CeCrGe3 (P63/mmc): calculated and measured properties

Volume. Calculations give 19.21 Å³/atom with r²SCAN. In the lab it is 18.74 Å³/atom (295 K, diffraction).

Band gap. Calculations give 0.00 eV with r²SCAN. Experiment gives 0 eV (a metal, no gap).